First-principles data

- Au2RhRu (space group I-4m2): HSE06 (remark: without LO-TO splitting) top zone-centre optical mode 204 1/cm
- PbNi4Sc (space group Cmmm): BEEF-vdW (remark: without LO-TO splitting) top zone-centre optical mode 310 1/cm
- Ag8SeF6 (space group R-3): SevenNet-0 (machine-learned potential) (remark: without LO-TO splitting) top zone-centre optical mode 285 1/cm
- TiMo5Si4 (space group P4/mmm): MACE-MPA-0 (machine-learned potential) (remark: without LO-TO splitting) top zone-centre optical mode 291 1/cm
- SrCaPBr (space group R3m): r2SCAN (remark: without LO-TO splitting) top zone-centre optical mode 256 1/cm
- PbAuCl3 (space group Pm): r2SCAN (remark: without LO-TO splitting) top zone-centre optical mode 326 1/cm
- MoYSi (space group P4/nmm): SevenNet-l3i5 (machine-learned potential) (remark: without LO-TO splitting) top zone-centre optical mode 306 1/cm
- AlB2P3 (space group P3m1): r2SCAN (remark: without LO-TO splitting) top zone-centre optical mode 761 1/cm
- hexagonal FeInO3, at p = 6 GPa: HSE06 (remark: not the ground state; without LO-TO splitting) top zone-centre optical mode 693 1/cm
- Al4NiPt2Co (space group Cmmm): PET-OMat-S (machine-learned potential) (remark: without LO-TO splitting) top zone-centre optical mode 375 1/cm
- In2Tl3Cl2Br3 (space group Cm), (001) in-plane biaxial strain of -2.4%: HSE06 (remark: without LO-TO splitting) top zone-centre optical mode 123 1/cm
- In6AlN7 (space group R3m): r2SCAN (remark: without LO-TO splitting) top zone-centre optical mode 763 1/cm
- LiC2Se2 (space group C2/m): HSE06 (remark: without LO-TO splitting) top zone-centre optical mode 1475 1/cm
- tetragonal HfO2: PBEsol (remark: without LO-TO splitting) top zone-centre optical mode 665 1/cm; vs measured: HfO2 (P21/c): highest zone-centre phonon = 773 cm⁻¹ (Raman scattering)
- Na2CN2 (space group C2/m): PBEsol (remark: without LO-TO splitting) top zone-centre optical mode 2049 1/cm
- Zn5S4Te (space group R3m), at p = 3 GPa: HSE06 (remark: without LO-TO splitting) top zone-centre optical mode 354 1/cm
- Au3Ti2 (space group C2/m): EAM (force field) (remark: without LO-TO splitting) top zone-centre optical mode 223 1/cm
- InZnMg (space group F-43m), same cell size and shape as MgAuIn: LDA (remark: without LO-TO splitting) top zone-centre optical mode 195 1/cm
- CuNb8 (space group I4/mmm): PET-OMat-S (machine-learned potential) (remark: without LO-TO splitting) top zone-centre optical mode 210 1/cm
- In2Ag6Ca3Sr (space group R3m): PET-MAD-S 1.6 (machine-learned potential) (remark: without LO-TO splitting) top zone-centre optical mode 168 1/cm
- HfTiSn2C4 (space group P3m1): PET-OMat-S (machine-learned potential) (remark: without LO-TO splitting) top zone-centre optical mode 686 1/cm
- N (space group P-1), at p = 2 GPa: rVV10 (remark: doubtful: the cell isn't fully relaxed; without LO-TO splitting) top zone-centre optical mode 2368 1/cm; vs measured: N2 (Pa-3) at ambient pressure: highest zone-centre phonon = 2328 cm⁻¹ (Raman)
- cinnabar-type HgTe, (11-20) in-plane biaxial strain of -2%: PET-OMAD-S (machine-learned potential) (remark: without LO-TO splitting) top zone-centre optical mode 171 1/cm; vs measured: HgTe (zinc blende, F-43m): highest zone-centre phonon = 116 cm⁻¹ (film, 1.5 K, resonant Raman scattering)
- Mg2SnPbS2Se2 (space group Cm): PBEsol (remark: without LO-TO splitting) top zone-centre optical mode 273 1/cm